| Compound | Symmetry | Case | Theory | Calculated band-gap energy [eV] | observed |
|---|---|---|---|---|---|
| magnesium metagermanate ilmenite | - | - | mTASK | 6.36 | MgGeO3 (Pbca): optical gap 5.68 eV (polycrystal, 295 K, diffuse reflectance) |
| HfZr2CrC4 | C2/m | - | hybrid DFT (HSE06) | 0.00 | - |
| BaPd2Si2 | P4/nmm | - | HSEsol | 0.00 | - |
| carbonyl sulphide (COS) | R3m | - | HSE06+D3 | 6.18 | - |
| 2H-CuAlO2 | P63/mmc | +2.4% uniaxial strain along [11-20], other dimensions held | GW (G₀W₀@PBEsol) | 3.01 | - |
| Li3AsSe4 | P-43m | - | DFT (r2SCAN) | 0.39 | - |
| dinickel boride (Ni2B) | I4/mcm | +1% axial strain in the [001] direction | DFT-PBEsol | 0.00 | unstrained Ni2B (I4/mcm): band gap 0 eV (metallic, no gap) |
| Mg2AlVO6 | R3 | - | GW (G₀W₀@HSE06) | 4.39 | - |
| Sc5PdGe4 | P4/mmm | - | AM05 | 0.00 | - |
| NbPtSSe3 | P3m1 | - | rVV10 | 0.00 | - |
| sodium tetrathioarsenate (Na3AsS4) | Pmn2_1 | - | PBE0 | 4.20 | - |
| Co2PdSi2 | P4/mbm | - | DFT (LDA) | 0.00 | - |